Simulation summary

Formula & Symmetry & Case & Method & Result & measured \\
\hline
Ga$_{2}$O$_{3}$ & No. 164 & - & HSE06 & calculated energy gap 1.94 eV & Ga2O3 (C2/m): band gap = 4.8 eV \\
Ti$_{6}$AlGeN$_{2}$ & No. 155 & no spin & r2SCAN & calculated energy gap 0.00 eV & - \\
KBiTe$_{2}$ (10$\bar{1}$4) & No. 166 & - & r2SCAN+rVV10 & E$_{surf}$ 0.30 J/m² & - \\
Al$_{2}$HfO$_{5}$ & No. 10 & - & r2SCAN & calculated energy gap 4.49 eV & - \\
Ba$_{20}$Bi$_{3}$Sc$_{8}$O$_{28}$ & No. 47 & - & r2SCAN & surface energy γ of the lowest-energy face in its most stable termination 0.49 J/m² & - \\
Sr$_{7}$Nb$_{2}$O$_{12}$ (11$\bar{1}$) & No. 13 & - & r2SCAN & E$_{surf}$ 0.94 J/m² & - \\
Fe$_{5}$Co$_{4}$Si & No. 65 & - & r2SCAN & modulus of rigidity (G) 114 GPa; modulus of elasticity 287 GPa & - \\
Tl3LuIn2Se6 & C2/m & - & r2SCAN+rVV10 & bulk modulus B 48 GPa & - \\
AgCd2GaS4 & Pmn21 & - & r2SCAN & calculated energy gap 1.58 eV & band gap = 2.28 eV (single crystal, 297 K, optical absorption edge) \\
pure-silica chabazite (SiO$_{2}$) & No. 166 & (11$\bar{2}$0) surface plane & r2SCAN+rVV10 & E$_{surf}$ 0.97 J/m² & SiO2 (quartz, P3121): surface energy = 0.76 J/m² (single crystal, (11-20) face, 298 K, double cantilever cleavage) \\
Pt3Cd7 & I4/mmm & - & r2SCAN & modulus of rigidity (G) 37 GPa; modulus of elasticity 98 GPa & - \\
Li$_{2}$MgZnAs$_{2}$ & No. 122 & hydrogen interstitial & the study of a defect (r2SCAN, against HSE06's band edges) & defect formation energy E$_{f}$ (E$_{F}$ at midgap, most favorable chemical potentials) 1.95 eV & - \\